[evGW0] ordered Ga0.25Al0.75N (Pm, #6): calculated energy gap = 5.76 eV; vs experiment: Ga0.25Al0.75N (alloy, P63mc): band gap 5.2 eV (film, doped, 295 K, photoluminescence)
[DFT (r2SCAN)] Sc4Bi3Te (Cmmm, #65): volume = 26.7 Å³ per atom
[G0W0 with spin-orbit coupling] BiOS (I4/mmm, #139): calculated energy gap = 1.02 eV
[DFT (r2SCAN)] Ca2Si5N8 (Cc, #9): ΔH_f = -1.41 eV atom⁻¹
[DFT (r2SCAN)] cobalt antimony sulfide (CoSbS) (P213, #198): ΔH_f = -0.35 eV atom⁻¹
[DFT (r2SCAN)] IrIn (C2/m, #12): volume = 18.2 Å³ per atom
[r2SCAN+rVV10] Y5Ag2Bi (I4/mcm, #140): volume = 27.1 Å³ per atom
[r2SCAN+U] ErCrF6 (P312, #149): calculated density = 5.14 g cm⁻³, energy relative to competing phases = 54 meV per atom